{"compound": "trigonal Li2SrSiO4", "space_group": "P3121", "system": "+3.38% shear strain between [11-20] and [1-100]", "method": "DFT (PBEsol)", "effective mass of electrons [mₑ]": 0.60}
{"compound": "Li3FeN2", "space_group": "Ibam", "system": "at 8 GPa", "method": "MACE-MPA-0 (machine-learned potential)", "atomic volume [Å³/atom]": 8.6}
{"compound": "monoclinic LiNbO3", "space_group": "P21/c", "system": "-1.5% uniaxial strain along [010]", "method": "PET-MAD-S 1.6 (machine-learned potential)", "strain-induced change in total energy [meV atom⁻¹]": 0.765, "uniaxial stress σ (positive in tension) [GPa]": -1.353}
{"compound": "tetragonal KLaIrO4", "space_group": "I4mm", "method": "RPBE", "remark": "doubtful: it includes the strain energy of another functional's geometry", "ΔEf [eV atom⁻¹]": -1.72}
{"compound": "orthorhombic MgZn2O3", "space_group": "C222", "method": "AM05", "energy relative to the I-4m2 ordering [meV atom⁻¹]": -2.095}
{"compound": "rhombohedral InAl3PAs3", "space_group": "R3m", "method": "GFN1-xTB (tight binding)", "atomic volume [Å³/atom]": 22.6}
{"compound": "monoclinic CdSnO2", "space_group": "P21/m", "system": "at 2 GPa", "method": "optB88-vdW", "hole conductivity effective mass (directional harmonic mean) [mₑ]": 0.901}
{"compound": "CdBrI", "system": "two-dimensional crystal", "method": "DFT (PBEsol)", "remark": "doubtful", "electron affinity [eV]": 3.86}
{"compound": "tetragonal CsSrClI2", "space_group": "P4/mmm", "method": "DFT-LDA", "remark": "doubtful: it includes the strain energy of another functional's geometry", "ΔEf [eV atom⁻¹]": -2.24}
{"compound": "orthorhombic Al2O3", "space_group": "Pnnm", "method": "DFT (PBEsol)", "atomic volume [Å³/atom]": 13.8, "experiment": "Al2O3 (R-3c): volume 8.47 Å³/atom (diffraction)"}
{"compound": "cubic Pb2ZrTiO6", "space_group": "Fm-3m", "system": "on the lattice of Ba2ZrTiO6", "method": "DFT (PBEsol)", "calculated energy band gap [eV]": 2.31}
{"compound": "hexagonal Cs2RbNi2F9", "space_group": "P63/mmc", "method": "r2SCAN meta-GGA", "net magnetic moment μ [Bohr magnetons per atom]": 0.14}
{"compound": "orthorhombic RuNiSnSi", "space_group": "Pmn21", "system": "+2.4% biaxial strain in the (100) plane", "method": "DFT (PBE)", "atomic volume [Å³/atom]": 16.2}
{"compound": "rhombohedral Zn2Ga3AlO8", "space_group": "R-3m", "system": "-1.5% biaxial strain in the (0001) plane", "method": "DFT (PBEsol)", "a-axis length [angstrom]": 5.789, "c-axis lattice parameter [angstrom]": 14.42, "ρ [g/cm^3]": 5.888, "mean NN distance [angstrom]": 1.941, "shortest Zn–neighbor distance in the first coordination shell [angstrom]": 1.949, "longest Zn–neighbour distance in the first coordination sphere [angstrom]": 1.958}
{"compound": "hexagonal MoSeTe", "space_group": "P-6m2", "system": "+2.25% biaxial strain in the (0001) plane, other dimensions held", "method": "DFT-LDA", "strain-induced change in total energy [meV atom⁻¹]": 13.63, "mean biaxial stress (tension positive) [GPa]": 4.172}
{"compound": "Cd5S2SeTe2", "space_group": "I-4m2", "system": "-2.4% uniaxial strain along [001]", "method": "DFT (PBE)", "a-axis length [angstrom]": 4.489, "c-axis lattice parameter [angstrom]": 30.34, "ρ [g/cm^3]": 5.218, "mean NN distance [angstrom]": 2.683, "shortest Te–neighbor distance in the first coordination shell [angstrom]": 2.829, "longest Te–neighbour distance in the first coordination sphere [angstrom]": 2.829}
{"compound": "rhombohedral TiRuO3", "space_group": "R3c", "method": "PBE+D2", "effective mass of electrons [mₑ]": 1.40}
{"compound": "AlB5N6", "space_group": "Cm", "method": "rev-vdW-DF2", "ΔEf [eV atom⁻¹]": -1.18}
{"compound": "orthorhombic TiNb7N8", "space_group": "Pmmm", "method": "PET-OMAD-S (machine-learned potential)", "lowest Γ-point phonon frequency excluding acoustic modes (imaginary reported as negative) [cm⁻¹]": -272.5}
{"compound": "monoclinic B3N2P", "space_group": "Cm", "method": "GFN1-xTB (tight binding)", "effective mass of electrons [mₑ]": 0.72}
{"compound": "2H-SnS2", "method": "PBE+D3(BJ)", "ΔEf [eV atom⁻¹]": -0.53, "experiment": "formation enthalpy -167 kJ/mol (298 K)"}
{"compound": "Sb3ScSe2Te4", "system": "two-dimensional crystal, on the lattice of Sb3GaSe2Te4", "method": "DFT (PBE)", "remark": "doubtful", "electron affinity [eV]": 3.98}
{"compound": "trigonal TiSi2C3", "space_group": "P3m1", "system": "-1.5% biaxial strain in the (0001) plane", "method": "PBE0", "calculated energy band gap [eV]": 2.59}
{"compound": "V2SSe3", "space_group": "P3m1", "system": "-1% biaxial strain in the (0001) plane", "method": "DFT-LDA", "net magnetic moment μ [Bohr magnetons per atom]": 0.14}
{"compound": "trigonal MgZn3S2Se2", "space_group": "P3m1", "system": "-1.5% uniaxial strain along [0001]", "method": "DFT (PBE)", "lowest Γ-point phonon frequency excluding acoustic modes (imaginary reported as negative) [cm⁻¹]": 43.82}
{"compound": "cubic LuYCo4", "space_group": "F-43m", "system": "spins ferromagnetic", "method": "DFT (PBE)", "ΔEf [eV atom⁻¹]": -0.24}
{"compound": "cubic LiAuPbAl", "space_group": "F-43m", "method": "WC", "D(E) averaged from about 0.2 eV below to about 0.2 eV above EF [states/eV per atom]": 0.420, "mean Fermi speed [10⁵ m/s]": 9.086}
{"compound": "trigonal HfNb2CN2", "space_group": "P3m1", "system": "+6.75% shear strain between [1-100] and [0001]", "method": "r2SCAN+rVV10", "calculated energy band gap [eV]": 0.00}
{"compound": "α-Zr", "space_group": "P63/mmc", "method": "rSCAN", "atomic volume [Å³/atom]": 23.4, "experiment": "volume 23.28 Å³/atom (diffraction)"}
{"compound": "orthorhombic Nd2Cr3Co", "space_group": "Cmcm", "method": "DFT (PBE)", "ΔEf [eV atom⁻¹]": 0.31}
{"compound": "wurtzite InN", "method": "DFT (PBEsol)", "atomic volume [Å³/atom]": 15.4, "experiment": "volume 15.39 Å³/atom (diffraction)"}
{"compound": "rhombohedral Na2Mn3VO8", "space_group": "R-3m", "method": "DFT (PBEsol)", "atomic volume [Å³/atom]": 10.7}